Be2 S7 Zn5 (space group R3m, #160) by PET-OMAD-S (machine-learned potential) → cell volume per atom 17.8 A^3/atom
AlBN2 (space group P21/m) by rev-vdW-DF2 → cell volume per atom 11.2 A^3/atom
As1 Ba2 Pd6 Si1 (space group R-3m, #166) by HSE06 → cell volume per atom 21.4 A^3/atom
ZrPt2 (space group Immm) by r2SCAN+rVV10 → cell volume per atom 17.3 A^3/atom
F6 In1 Sb1 (space group C2/m, #12) by PBEsol → cell volume per atom 18.0 A^3/atom
C2 Mo4 P1 Si1 (space group P-6m2, #187) by r2SCAN → cell volume per atom 12.8 A^3/atom
C1 Cu1 N1 (space group P6mm, #183) by PET-OMat-S+D3(BJ) (machine-learned potential) → cell volume per atom 14.2 A^3/atom
Bi2 Sb4 Se1 Te8 (space group Cm, #8) by r2SCAN+D3(BJ) → cell volume per atom 33.0 A^3/atom
Fe5 Ni1 Pt4 (space group Pmmm, #47) by EAM (force field) → cell volume per atom 12.5 A^3/atom
Br2 Ga1 (space group P-3m1, #164) by LDA → cell volume per atom 25.0 A^3/atom
Kr (space group Fm-3m, #225) by LDA → cell volume per atom 37.7 A^3/atom
Be1 Se2 Te1 Zn2 (space group P3m1, #156), +1.5% (10-10) biaxial strain by HSE06 → cell volume per atom 23.3 A^3/atom
Al1 As3 In3 N1 (space group P3m1, #156), -1.2% (0001) biaxial strain by TM → cell volume per atom 22.9 A^3/atom
Pd1 Si1 Zr1 (space group Pnma, #62), under 4 GPa pressure by PBEsol → cell volume per atom 15.7 A^3/atom
Al2 Ga3 In2 Sb7 (space group R3m, #160) by PBEsol → cell volume per atom 30.4 A^3/atom
In1 Mn1 Rh2 (space group P4/mmm, #123), FM configuration by PBEsol → cell volume per atom 14.8 A^3/atom
Nb1 Ta2 W8 (space group C2/m, #12), under 6 GPa pressure by r2SCAN → cell volume per atom 16.1 A^3/atom
Co1 Ge1 Hf1 (space group Pnma, #62) by PET-OMAD-S (machine-learned potential) → cell volume per atom 14.7 A^3/atom
Y2AsSb (space group P3m1), at 1.5 GPa by MACE-MPA-0 (machine-learned potential) → cell volume per atom 27.2 A^3/atom
S1 Se5 Sn1 Zr2 (space group Cm, #8), +0.8% (001) biaxial strain by rev-vdW-DF2 → cell volume per atom 25.5 A^3/atom
Al6 Mo1 Ru2 (space group Fmmm, #69), -1% (001) biaxial strain by r2SCAN → cell volume per atom 14.0 A^3/atom
Hf2 S1 Se7 Zr2 (space group P3m1, #156) by r2SCAN+rVV10 → cell volume per atom 25.1 A^3/atom
O8 Se3 Te1 (space group C2, #5) by MACE-MPA-0 (machine-learned potential) → cell volume per atom 15.8 A^3/atom
Ti2 W5 (space group C2/m, #12), under uniaxial strain of +1.6% in the [010] direction by r2SCAN → cell volume per atom 16.1 A^3/atom
Al2 Co2 Ni1 Ru1 (space group P3m1, #156) by r2SCAN → cell volume per atom 11.8 A^3/atom
β-As2Te3 (space group R-3m, #166), under uniaxial strain of +2.4% in the [0001] direction by MACE-MPA-0+D3(BJ) (machine-learned potential) → cell volume per atom 27.0 A^3/atom [experiment: unstrained As2Te3 (C2/m): volume = 28.25 Å³/atom (diffraction)]
Co2 Si2 Y1 (space group I4/mmm, #139), under 5 GPa pressure by OFR2 → cell volume per atom 13.8 A^3/atom
Sc2In2P3F3 (space group C2) by PBEsol → cell volume per atom 20.0 A^3/atom
Sn5TeSe4 (space group C2/m), at 3 GPa by r2SCAN → cell volume per atom 26.8 A^3/atom
Pd3 Zn1 (space group P6_3/mmc, #194) by r2SCAN+rVV10 → cell volume per atom 14.4 A^3/atom
CuIr7 (space group Fm-3m), -2% biaxial strain in the (001) plane by GFN1-xTB (tight binding) → cell volume per atom 14.7 A^3/atom
KCuZnO2 (space group C2/m) by MACE-MPA-0 (machine-learned potential) → cell volume per atom 16.4 A^3/atom